According to DFT-HSE06, DyCsS2 (P63/mmc) has a magnetic moment per atom of 1.25 Bohr magnetons per atom. At the AM05 level, Mn2HfGeN4 (Cm) (remark: not the ground state) shows a magnetic moment per atom of 1.25 Bohr magnetons per atom. At the DFT-HSE06 level, CMn2 (P-3m1) (at the lattice parameters of CV2) shows a magnetic moment per atom of 1.94 Bohr magnetons per atom. According to DFT-PBEsol, Ni3Ir3Fe3V2Nb (P-1) (remark: doubtful) has a magnetic moment per atom of 0.39 Bohr magnetons per atom. At the DFT-r2SCAN level, NiFe2Cr (P4/mmm) (at 2.5 GPa) (remark: doubtful) shows a magnetic moment per atom of 0.46 Bohr magnetons per atom. At the DFT (LDA) level, EuMg2As2 (P-3m1) (biaxially strained by -1.5% in the (0001) plane, cell otherwise fixed) shows a magnetic moment per atom of 1.39 Bohr magnetons per atom. According to DFT-HSE06, Ca3Fe2PbO9 (P-3m1) has a magnetic moment per atom of 0.40 Bohr magnetons per atom. At the DFT-r2SCAN level, RuLaBa2O6 (P-1) (at 4 GPa) (remark: not the ground state) shows a magnetic moment per atom of 0.30 Bohr magnetons per atom. According to BLYP, MnCa2O3 (Immm) has a magnetic moment per atom of 0.00 Bohr magnetons per atom. According to HISS, WNi4 (R-3m) (on the lattice of WPd4) has a magnetic moment per atom of 0.76 Bohr magnetons per atom. At the DFT-r2SCAN level, Gd3GaO (P-4m2) shows a magnetic moment per atom of 0.00 Bohr magnetons per atom. According to DFT (LDA), PtFe7 (Im-3m) has a magnetic moment per atom of 2.11 Bohr magnetons per atom. At the DFT (LDA) level, Fe3Rh2 (I4/mmm) shows a magnetic moment per atom of 2.12 Bohr magnetons per atom. Experiment gives Fe0.6Rh0.4 (alloy) a saturation moment per atom of 2.26 μB (0 K). At the DFT-HSE06 level, Ru3Ni3Co2 (Immm) shows a magnetic moment per atom of 1.53 Bohr magnetons per atom. According to DFT-r2SCAN, AlCuRuPt (P42/mmc) has a magnetic moment per atom of 0.24 Bohr magnetons per atom. At the DFT-HSE06 level, Fe2BC (Amm2) shows a magnetic moment per atom of 1.60 Bohr magnetons per atom. At the DFT-HSE06 level, chromium monogermanide (P213) (under biaxial strain of +1.5% in the (001) plane) shows a magnetic moment per atom of 1.77 Bohr magnetons per atom. According to rVV10, Rh10NiPt (I4/mmm) has a magnetic moment per atom of 0.08 Bohr magnetons per atom. According to PBEsol+SOC, VZrI6 (P-31m) (remark: not the ground state) has a magnetic moment per atom of 0.36 Bohr magnetons per atom. At the r2SCAN+D3(BJ) level, MoTaS3Te (P3m1) (under biaxial strain of -2% in the (0001) plane) (remark: doubtful: two programs disagree under rVV10) shows a magnetic moment per atom of 0.15 Bohr magnetons per atom. According to DFT-r2SCAN, Ru2MnAs (Fm-3m) has a magnetic moment per atom of 1.01 Bohr magnetons per atom. At the DFT-PBEsol level, SnRhCoMn (Pmmm) shows a magnetic moment per atom of 1.21 Bohr magnetons per atom. In experiments on SnRhCoMn (F-43m), the saturation moment per atom is 1.208 μB (5 K, SQUID magnetometry). At the optPBE-vdW level, RhBaAsO6 (P312) (at the lattice parameters of BaRhSbO6) shows a magnetic moment per atom of 0.22 Bohr magnetons per atom. According to DFT-r2SCAN, Cd3MnO4 (Pmmm) (remark: not the ground state) has a magnetic moment per atom of 0.62 Bohr magnetons per atom.